DFT results

NaAg4Br5 (No. 12) (+1.6% biaxial strain in the (001) plane) was studied in PBE, where its distance from silver to the furthest atom in its first coordination sphere equals 2.990 Å and its strain component in the direction normal to (001) equals -1.814 %.
Within PBEsol, a sheet of P is found to have a lattice parameter a of 3.289 Å, a b-axis lattice constant of 4.428 Å, an average nearest-neighbor distance ⟨dNN⟩ of 2.218 Å, a height difference Δz between the highest and lowest atoms of 2.122 Å, a shortest P–neighbor distance in the first coordination shell of 2.218 Å and a distance from phosphorus to the furthest atom in its first coordination sphere of 2.242 Å.
Within PBEsol, Cd4CuGaO6 (No. 10) (at 4.5 GPa) is found to have an average volume per atom of 11.6 Å^3/atom.
Within PBE, NbSiCSn (No. 160) is found to have a DOS within ~0.2 eV of EF of 0.580 states/eV per atom and a ⟨vF⟩ of 4.471 10⁵ m/s.
InAl3SbAs3 (No. 8) was studied in PBEsol+D3(BJ), where its conduction-band effective mass equals 0.10 mₑ.
TaNbC2 (No. 8) (on the lattice of TaNbN2) was studied in PBE, where its DOS within ~0.2 eV of EF equals 0.749 states/eV per atom.
Ga2PN (No. 115) was studied in PBE, where its average volume per atom equals 16.0 Å^3/atom.
NbVW2S4Se4 (No. 187) was studied in PBE+D3(BJ), where its average volume per atom equals 18.7 Å^3/atom.
Cs3TaO8 (No. 121) (+1.5% biaxial strain in the (110) plane) was studied in PBE, where its theoretical energy gap equals 3.12 eV.
Experimentally, InP (F-43m) has a highest zone-centre phonon of 304 cm⁻¹ (at room temperature, by Raman scattering, on a single crystal). InP (indium monophosphide) (-1.2% biaxial strain in the (001) plane) was studied in Vashishta (force field) (remark: without LO-TO splitting), where its highest phonon wavenumber at q = 0 (without LO–TO splitting) equals 329 cm^-1.
Within Stillinger-Weber (force field), Zn2SeTe (P-4m2) (-1% uniaxial strain along [110]) is found to have a strain energy per atom of 0.553 meV per atom and a uniaxial tensile stress (negative in compression) of -0.677 GPa.
PtCu3Al8 (No. 21) (-3% biaxial strain in the (100) plane, other dimensions held) was studied in EAM (force field), where its strain energy per atom equals 15.53 meV per atom and its half-trace of the in-plane stress tensor (compression negative) equals -5.393 GPa.
Fe3Ir6GeSi2 (No. 164) was studied in MACE-MPA-0 (machine-learned potential), where its lowest zone-center optical phonon frequency (negative if imaginary) equals -35.85 cm^-1.
Within PW91, argutite (germanium oxide) (remark: doubtful: it includes the strain energy of another functional's geometry) is found to have a total energy with respect to the Fd-3m structure of -191.5 meV per atom.
Within PBEsol, Ba2SrTi3O9 (P4mm) (+1.5% biaxial strain in the (100) plane) is found to have a theoretical energy gap of 1.83 eV.
Experiment gives Ni3Fe (Pm-3m) an ordered moment of 2.75 μB (for Fe, neutron diffraction). Within PBE, Ni3Fe (I4/mmm) is found to have a DOS within ~0.2 eV of EF of 1.016 states/eV per atom, a ⟨vF⟩ of 2.352 10⁵ m/s, a spin polarisation of the electronic states near the Fermi level of -68.64 % and a highest spin magnetic moment among all atomic sites of 2.828 Bohr magnetons.